Simulation summary

DFT-HSE06 run on monoclinic NbInO3 (#12) finished: calculated band-gap energy = 2.47 eV
DD-r2SCANH with spin-orbit coupling run on pyroxene-type GaBiO3 finished: calculated band-gap energy = 3.58 eV
DFT-HSE06 run on InNaGe2O6 pyroxene finished: calculated band-gap energy = 4.37 eV
DFT-HSE06 run on orthorhombic Ag3LiO2 (#72) finished: calculated band-gap energy = 1.84 eV
DD-RSH-CAM with spin-orbit coupling run on monoclinic Mo2Mg3O9 (#11) finished: calculated band-gap energy = 7.75 eV
an optimally tuned hybrid with spin-orbit coupling run on rhombohedral In2ZnGeO6 (#146) finished: calculated band-gap energy = 3.76 eV
DFT-r2SCAN run on rhombohedral Al2Co15Pr2 (#166) (remark: 4f levels left out) finished: calculated band-gap energy = 0.00 eV
r2SCANh run on tetragonal Ga2ZnGeN4 (#121) finished: calculated band-gap energy = 2.88 eV [expt.: Ga2ZnGeN4 (alloy, P63mc): band gap = 3.02 eV]
DFT-r2SCAN run on tetragonal Ag11Sr (#141) finished: calculated band-gap energy = 0.00 eV
r2SCAN+rVV10 run on monoclinic Ir2Sr3O7 (#13) finished: calculated band-gap energy = 0.11 eV [expt.: Ir2Sr3O7 (Ruddlesden-Popper n=2, Ccce): band gap = 0.1 eV (single crystal, 10 K, reflectance and ellipsometry)]
DFT-HSE06 run on MgZn2As2 (P-3m1) finished: calculated band-gap energy = 0.69 eV
DFT-HSE06 run on monoclinic NbIn7Ag8Te8Se8 (#5) finished: calculated band-gap energy = 0.71 eV
DFT-HSE06 run on orthorhombic mercuric chromate (#63) finished: calculated band-gap energy = 2.74 eV
DFT-HSE06 run on rhombohedral BiCsS2 (#166) finished: calculated band-gap energy = 1.96 eV [expt.: BiCsS2 (β, CsSbS2 type, P21/c): band gap = 1.43 eV]
DFT-PBEsol run on cubic CuPd7 (#225) finished: calculated band-gap energy = 0.00 eV
DFT-r2SCAN run on orthorhombic Co8Si31B (#25), spin-restricted finished: calculated band-gap energy = 0.00 eV
DFT-HSE06 run on orthorhombic Mo7MnS16 (#38) finished: calculated band-gap energy = 0.05 eV
DFT-HSE06 run on triclinic V4Ni2O9 (#2) finished: calculated band-gap energy = 1.65 eV
evGW0 run on MgAl10O16 (R3m) finished: calculated band-gap energy = 8.50 eV
DFT-r2SCAN run on orthorhombic Al5Ti3 (#65) finished: calculated band-gap energy = 0.00 eV
DFT-HSE06 run on triclinic silver pyrosulfate (#2) finished: calculated band-gap energy = 4.45 eV
DFT-HSE06 run on tetragonal TaLaNaKO5 (#129) finished: calculated band-gap energy = 5.15 eV
DD-r2SCANH with spin-orbit coupling run on beta-NaFeO2-type lithium thioindate finished: calculated band-gap energy = 4.04 eV [expt.: band gap = 3.59 eV (298 K)]
DFT-r2SCAN run on orthorhombic NbHfC (#31) finished: calculated band-gap energy = 0.00 eV